First-principles data

Task: estimate the PBEsol result for zero-dimensional perovskite PbCs4Br6.
Answer: ΔEf -1.6 eV per atom

Measurements on Li2S (Fm-3m) find a formation enthalpy of -441 kJ/mol (298 K).
Task: estimate the PBE+D3 result for antifluorite Li2S.
Answer: ΔEf -1.4 eV per atom

Q: What does PBEsol give for cubic VRu2Si (Fm-3m)?
A: The ΔEf is -0.6 eV per atom.

Q: What does vdW-DF2 give for trigonal Bi2Ba3TeO9 (P-3c1)?
A: The ΔEf is -2.1 eV per atom.

Measurements on SrTiO3 (Pm-3m) find a formation enthalpy of -1670.7 kJ/mol, or -3.4631 eV/atom (cubic, 298 K).
Task: estimate the r2SCANh result for cubic SrTiO3 (Pm-3m).
Answer: ΔEf -3.5 eV per atom

When OsS2 (Pa-3) is measured, the formation enthalpy is -35 kcal/mol (298 K).
Task: estimate the optB86b-vdW result for pyrite-type OsS2 (Pa-3).
Answer: ΔEf -0.5 eV per atom

In the lab, AlI3 (P21/c) shows a formation enthalpy of -313.8 kJ/mol (298 K).
Task: estimate the rev-vdW-DF2 result for AlI3 (P21/c).
Answer: ΔEf -0.6 eV per atom

In experiments on FeSO4·H2O (C2/c), the formation enthalpy is -297.3 kcal/mol for FeSO4(H2O) (szomolnokite).
Task: estimate the HSE06 result for kieserite-type FeSO4·H2O.
Answer: ΔEf -1.4 eV per atom

Experimentally, Mn3B4 (Immm) has a formation enthalpy of -236.4 kJ/mol, or -0.35 eV/atom (orthorhombic, 298 K).
Q: What does r2SCAN+rVV10 give for Mn3B4 (Immm)?
A: The ΔEf is -0.4 eV per atom.

As measured, CrS (C2/c) has a formation enthalpy of -155.65 kJ/mol (monoclinic, 298 K).
Q: What does RPA give for monoclinic CrS (based on the r2SCAN crystal structure)?
A: The ΔEf is -0.8 eV per atom.

Measurements on SbSI (phase not stated) find a formation enthalpy of -25.4 kcal/mol (vapour pressure measurement).
Q: What does rev-vdW-DF2 give for paraelectric SbSI (Pnma)?
A: The ΔEf is -0.4 eV per atom.

In the lab, K2HgC4N4 (Fd-3m) shows a formation enthalpy of -32.2 kJ/mol.
Task: estimate the MS2 result for cyanospinel K2HgC4N4.
Answer: ΔEf 0.1 eV per atom

Q: What does RPBE give for trirutile Ta2CoO6?
A: The ΔEf is -2.2 eV per atom.

In experiments on TaKO3 (Pm-3m), the formation enthalpy is -1408 kJ/mol (perovskite, powder, calorimetry).
Task: estimate the vdW-DF-cx result for cubic TaKO3 (Pm-3m).
Answer: ΔEf -2.8 eV per atom

Task: estimate the B3LYP result for SrSn2Se4 (Fdd2) (remark: it relaxed far from the starting structure).
Answer: ΔEf -0.9 eV per atom

Q: What does r2SCAN-L give for monoclinic GaBa2Se4 (P2_1/c)?
A: The ΔEf is -1.6 eV per atom.

Q: What does B3LYP give for defect chalcopyrite Ga2HgSe4 (I-4)?
A: The ΔEf is -0.6 eV per atom.

Q: What does vdW-DF3-opt2 give for pyrite-type RhSe2?
A: The ΔEf is -0.4 eV per atom.

Q: What does LDA give for tetragonal AuSrSi3 (I4mm)?
A: The ΔEf is -0.5 eV per atom.

Experiment gives Ti2MgO5 (Cmcm) a formation enthalpy of -2508 kJ/mol (powder, 298 K, quoted from thermochemical tables).
Task: estimate the PET-MAD (a learned potential that was trained on r2SCAN), at its own relaxed structure and not DFT's result for karrooite (Ti2MgO5).
Answer: ΔEf -3.3 eV per atom

Experimentally, MgO2H2 (P-3m1) has a formation enthalpy of -924.8 kJ/mol, or -1.917 eV/atom (298.15 K, assessed experimental reference value).
Task: estimate the vdW-DF-cx result for brucite (MgO2H2).
Answer: ΔEf -1.8 eV per atom

Q: What does r2SCAN give for cubic TiCu3LiS4 (P-43m)?
A: The ΔEf is -1.0 eV per atom.

Task: estimate the revTPSS result for tetragonal Ga4Pb4GeS12 (P-42_1c).
Answer: ΔEf -0.6 eV per atom

Experiment gives PtSi (Pnma) a formation enthalpy of -120 kJ/mol, or -0.62 eV/atom (298.15 K).
Q: What does BLYP give for orthorhombic PtSi (Pnma)?
A: The ΔEf is -0.5 eV per atom.

Task: estimate the r2SCAN result for monoclinic Pb7O7BBr3 (C2/c).
Answer: ΔEf -1.5 eV per atom

Task: estimate the vdW-DF-cx result for C15 V2Hf.
Answer: ΔEf 0.0 eV per atom

Q: What does PBE give for monoclinic FeK2Ge3Se8 (P2_1)?
A: The ΔEf is -0.5 eV per atom.

Measurements on SrB4O7 (Pmn21) find a formation enthalpy of -3332.6 kJ/mol (orthorhombic, 298 K).
Task: estimate the r2SCANh result for SrB4O7 (Pmn21).
Answer: ΔEf -2.8 eV per atom

In the lab, Cr23C6 (Fm-3m) shows a formation enthalpy of -87.2 kcal/mol (298 K).
Q: What does rev-vdW-DF2 give for cubic Cr23C6 (Fm-3m)?
A: The ΔEf is -0.1 eV per atom.

Task: estimate the vdW-DF2 result for orthorhombic CuSe3Br (Pmna).
Answer: ΔEf -0.2 eV per atom

When Li2B4O7 (I41cd) is measured, the formation enthalpy is -803.6 kcal/mol (polycrystal, 298 K, solution calorimetry).
Q: What does r2SCAN give for tetragonal Li2B4O7 (I4_1cd)?
A: The ΔEf is -2.6 eV per atom.

When CaH2 (Pnma) is measured, the formation enthalpy is -45.1 kcal/mol (orthorhombic, C29 type).
Q: What does LAK give for α-CaH2?
A: The ΔEf is -0.7 eV per atom.